Computed values

* rhombohedral AgPt7 (R-3m), at 2.5 GPa: r2SCAN calculated band gap 0.00 eV
* Y3Ni (Cmcm): r2SCAN calculated band gap 0.00 eV [experimental value: Y3Ni (Pnma): band gap 0 eV (metallic, no gap)]
* C7H9N (Fdd2), at 0.5 GPa: HSE06+D3 calculated band gap 5.31 eV
* rhombohedral Cd2Zn3Se3Te2 (R3m): HSE06 calculated band gap 0.86 eV